scandium indium gallium nitride ScIn₂GaN₄ in C2/m, Si-on-Ga substitution, 1 in every 6 substituted by TASK → calculated largest energy gap near the Fermi level 1.821 eV, calculated E_LUMO − E_HOMO 0.000 eV
rock-salt MgO by HSE → calculated largest energy gap near the Fermi level 6.596 eV, calculated E_LUMO − E_HOMO 6.596 eV [observed: band gap = 7.7 eV (rock salt)]
sodium magnesium iridium hydride NaMgIrH₆ in F4̄3m, neutral Na antisite on the Mg site, periodic cell with 36 atoms by r²SCAN → calculated largest energy gap near the Fermi level 3.323 eV, calculated E_LUMO − E_HOMO 0.000 eV
lanthanum molybdenum oxide La₂MoO₆ in P2₁/c by HSE → calculated largest energy gap near the Fermi level 3.885 eV, calculated E_LUMO − E_HOMO 3.885 eV [observed: La2MoO6 (I-42m): band gap = 3.65 eV (powder, absorption edge from reflection spectrum)]